Calculated properties

r2SCAN predicts that the point defect v_Se× (site 8 of 8) in tantalum tungsten selenide Ta₃WSe₈ (No. 8) (36-site supercell) has a N(E) within ~0.4 eV of E_F of 0.318 states/eV per atom. r2SCAN gives the point defect Sbᵢ× in lanthanum nickel antimonide LaNiSb₂ (No. 129) (32-atom supercell, referenced to the pure elements) a defect formation energy of 2.34 eV. HISS gives the point defect Hf_W (site 1 of 2) in tantalum tungsten molybdenum phosphide Ta₂W₂Mo₃P₇ (No. 156) (site fraction 1/8) a N(E) within ~0.4 eV of E_F of 0.251 states/eV per atom. r2SCAN predicts that the point defect K_Cs in cesium rubidium arsenide CsRbAs₃ (No. 69) (site fraction 1/6) has a ΔE_sub of 0.25 eV. HSE06 predicts that the point defect Zn_Cu in Cu₂Cr₃SbS₈ (No. 166) (site fraction 1/4) (remark: doubtful: it includes the strain energy of another functional's geometry) has a ΔE_sub of -1.24 eV. LDA predicts that the point defect Pb_Sn in lithium tin selenide Li₂Sn₂Se₃ (No. 2) (site fraction 1/10) (remark: doubtful: it includes the strain energy of another functional's geometry) has a ΔE_sub of -0.01 eV. HSE06 gives a (001)-oriented surface of magnesium ruthenium oxide MgRuO₄ (No. 13) (5.0 Å slab) an E_vac − E_CBM of 5.57 eV. LDA gives the point defect In_Cd in rubidium calcium cadmium fluoride Rb₂CaCdF₆ (No. 225) (site fraction 1/4) (remark: doubtful: it includes the strain energy of another functional's geometry) a ΔE_sub of 0.60 eV. HSE06 gives a film with its surfaces parallel to the (110) planes of Ti₂TaBi intermetallic (thickness ~12 Å, P replacing the outermost Bi atoms) a work function φ of 4.02 eV. r2SCAN gives Ba2PoMnO6 (Fm-3m) (remark: not the ground state) a mean atomic volume of 14.1 Å^3/atom. HSE06 gives the point defect Mn_Fe in sodium lanthanum iron oxide NaLa₂FeO₆ (No. 148) (site fraction 1/4) (remark: doubtful: the cell isn't fully relaxed) a ΔE_sub of 0.07 eV. PBEsol predicts that a (100)-oriented surface of tin sulfide SnS (No. 129) (10.4 Å slab) has an E_vac − E_CBM of 3.87 eV. Experiment gives SnS (orthorhombic (GeS-type, Pnma)) an electron affinity of 3.78 eV ((100) face, photoemission plus optical absorption). r2SCAN predicts that the tantalum niobium hafnium oxide Ta₂NbHfO₈ (No. 47) has an E_form of -3.05 eV/atom. HSE06+D3 predicts that the hafnium zirconium titanium selenide Hf₃ZrTiSe₁₀ (No. 8) has a cell parameter a of 23.03 Å, a b-axis length of 3.712 Å, a c lattice constant of 8.969 Å, a theoretical density of 6.491 g cm⁻³, an average nearest-neighbor distance ⟨d_NN⟩ of 2.624 Å and a conventional-cell β of 102.3 °. CHGNet 0.3.0 (machine-learned potential) gives the (11-20) surface of RbGdO2 (R-3m) (5.3 Å film) a γ_surf of 0.72 J/m². r2SCAN gives the point defect Zn_Hg (next to 4 Te) in Cd₂HgSeTe₂ (No. 156) (12.5% Zn substitution) a cell parameter a of 4.537 Å, a c lattice constant of 22.14 Å, an average distance from the impurity site to the 4 nearest atoms of 2.665 Å and a ΔV/V (per-atom volumes) of -0.910 %. r2SCAN predicts that the (001) surface of Ti6C2O (P42/mnm) (13.7 Å film) has a N(E) within ~0.2 eV of E_F of 0.697 states/eV per atom. PET-OMat-S (machine-learned potential) predicts that TaMoNb₄W₁₀ intermetallic (No. 38) has a B_0 of 253 GPa. MACE-MPA-0 (machine-learned potential) gives the barium copper oxide Ba₂CuO₃ (No. 12) a mean atomic volume of 17.5 Å^3/atom. PBEsol predicts that the point defect Si_Mg× in magnesium nickel silicide MgNiSi (No. 139) (30-atom supercell, referenced to the pure elements) has a defect formation energy of 0.61 eV. vdW-DF2 predicts that a (101)-oriented surface of scheelite-type CaMoO₄ (No. 88) (9.5 Å slab) has an E_vac − E_CBM of 2.77 eV. r2SCAN gives the point defect v_Rh× (5-fold site) in zirconium rhodium germanide ZrRh₆Ge₄ (No. 187) (33-site supercell) a N(E) within ~0.4 eV of E_F of 0.434 states/eV per atom. r2SCAN gives NbAu₄ intermetallic (No. 87) a mean atomic volume of 17.4 Å^3/atom. HSE06 gives the calcium tin telluride Ca₂SnTe₃ (No. 71) a cell parameter a of 4.517 Å, a b-axis length of 6.377 Å, a c lattice constant of 13.60 Å, a theoretical density of 4.931 g cm⁻³, an average nearest-neighbor distance ⟨d_NN⟩ of 3.189 Å and a shortest interatomic distance of 3.188 Å. r2SCAN predicts that the point defect v_In× in nickel indium bismuth antimonide Ni₆In₂BiSb (No. 187) (30-atom supercell, referenced to the pure elements) (remark: doubtful) has a defect formation energy of 2.85 eV. PBEsol gives the point defect Co_Zn (4-fold site) in Sr₂Au₄Zn₃Ga intermetallic (No. 21) (site fraction 1/9) a N(E) within ~0.4 eV of E_F of 0.507 states/eV per atom, a near-E_F spin polarization of -14.37 %, a total spin magnetic moment of the cell of 1.256 μB and a largest on-site spin moment of 1.553 μB. r2SCAN predicts that Ba8Pt3S (R-3m) has a N(E) within ~0.4 eV of E_F of 0.715 states/eV per atom. HSE06 predicts that Cd₆Zn₂SSe₇ (No. 156) has a cell parameter a of 4.238 Å and a c lattice constant of 27.85 Å. PBEsol predicts that the (010) surface of Ca3Cu2O5 (Immm) (7.6 Å film) has a computed band-gap energy of 0.00 eV. r2SCAN predicts that Sr5InGa5 (P-6m2) has a N(E) within ~0.4 eV of E_F of 0.514 states/eV per atom. HSE06 gives Mg6ZnHgSe6Te2 (Cm) an alloy formation enthalpy from the Pm parent compounds Mg₃ZnSe₃Te and Mg₃HgSe₃Te of 0.405 meV/atom and a direction-averaged hole mass m_h (harmonic mean) of 0.368 m0. r²SCAN+rVV10 predicts that CoGa₂ intermetallic (No. 139) has a mean atomic volume of 14.5 Å^3/atom.